| crystal | space group | experiment | theory | mean atomic volume [A^3/atom] |
|---|---|---|---|---|
| Fe12 O19 Pb1 | P63/mmc, #194 | volume 10.44 Å³/atom (diffraction) | r²SCAN+U | 10.9 |